- orthorhombic bismuth selenoiodide (BiSeI) (space group No. 62), (010)-oriented surface, 8.5 Å thick film: LDA electron affinity (EA) 4.26 eV [expt.: BiSeI (Pnma): electron affinity 4.1 eV (film, UPS ionisation energy minus the measured optical gap)]
- tetragonal KAgC$_{2}$(110) surface (space group No. 123), 6.0 Å thick film: TASK electron affinity (EA) 1.20 eV